Computed values

According to HSE06, the monoclinic Hg₂MgSeTe₂(010) surface in Cm (6.8 Å thick film) has a calculated bandgap energy of 2.01 eV.

According to SOGGA, a slab cut parallel to the (001) plane of LiCaAs (lithium calcium arsenide) (≈8 Å thick, Ca → Ba substitution at the outermost Ca sites) has a calculated bandgap energy of 0.47 eV.

According to r2SCAN, the orthorhombic intermetallic MnFeNi₂(110) surface in Pmmm (8.1 Å thick film) (remark: not the ground state) has a calculated bandgap energy of 0.00 eV.

At the PBEsol+SOC level, Sc2Ru3Al in Cmmm shows a calculated bandgap energy of 0.00 eV.

According to HSE12s, tetragonal intermetallic RhPdBi₄ in P4/mmm has a calculated bandgap energy of 0.00 eV.

According to rev-vdW-DF2, the (11-20) surface of LaPd2Ga in R-3m (8.8 Å film) has a calculated bandgap energy of 0.00 eV.

At the vdW-DF3-opt1 level, the tetragonal intermetallic NiCu₂Al₃(101) surface in P4/mmm (11.2 Å thick film) shows a calculated bandgap energy of 0.00 eV.

At the PBEsol level, a slab cut parallel to the (110) plane of intermetallic Ir₂ZnAl (≈13 Å thick, Ir → Co substitution at the outermost Ir sites) shows a calculated bandgap energy of 0.00 eV.

According to HSE06+D3(BJ), an isolated sheet of trigonal ZrW₂O₈ (zirconium tungstate) in P3̄m1 (layer count 1) has a calculated bandgap energy of 4.97 eV. In experiments on bulk ZrW2O8 (P213), the band gap is 4.0 eV.

According to HSE06, tetragonal intermetallic LuAu₄ in I4/m has a calculated bandgap energy of 0.00 eV.

According to HSE06, the cubic rubidium hexaiodopalladate(111) surface (12.8 Å thick film) has a calculated bandgap energy of 0.85 eV.

At the HSE06 level, the (112̄0) surface of rhombohedral CsTbS₂ (cesium terbium sulfide) in R3̄m (4.1 Å thick film) shows a calculated bandgap energy of 3.75 eV.

At the PBEsol level, the (010) surface of orthorhombic SrMgH₄ (strontium magnesium hydride) in Cmc2₁ (19.9 Å thick film) shows a calculated bandgap energy of 2.45 eV.

At the HSE06 level, the (112̄0) surface of rhombohedral KTlCl₂ (potassium thallium chloride) in R3m (8.7 Å thick film) shows a calculated bandgap energy of 4.86 eV.

At the v2-sregTM level, the (001) surface of monoclinic TiTaO₄ (titanium tantalum oxide) in P2/c (10.0 Å thick film) (remark: doubtful: the gap is so narrow that the bands may be crossed or inverted) shows a calculated bandgap energy of 0.03 eV.

At the HISS level, tetragonal Rb₂NiBr₅ (rubidium nickel bromide) in I4mm shows a calculated bandgap energy of 1.10 eV.

At the r2SCAN level, rhombohedral SrGeH₆ in R3̄m shows a calculated bandgap energy of 1.00 eV.

According to r2SCAN, the (101̄1) surface of trigonal Au₅In₂Sb₂ (gold indium antimonide) in P3̄m1 (13.7 Å thick film) has a calculated bandgap energy of 0.00 eV.

According to HSE12s, ErRuAuSn in I-4m2 has a calculated bandgap energy of 0.00 eV.

According to HSE12, the (001) surface of cubic Co₄AgSe₈ (cobalt silver selenide) in F4̄3m (5.0 Å thick film) has a calculated bandgap energy of 0.00 eV.

According to HSE06+D3(BJ), rhombohedral InSbO₃ in R3̄ has a calculated bandgap energy of 4.20 eV.

At the HSE06 level, tetragonal CaRuC (calcium ruthenium carbide) in P4/nmm shows a calculated bandgap energy of 0.00 eV.

At the HSE06 level, the (100) surface of tetragonal LaPdMnGe₂ (lanthanum palladium manganese germanide) in I4̄m2 (6.4 Å thick film) shows a calculated bandgap energy of 0.00 eV.

According to r2SCAN, the hexagonal intermetallic HfZrPd₄In₂(112̄0) surface in P6̄m2 (6.7 Å thick film) has a calculated bandgap energy of 0.00 eV.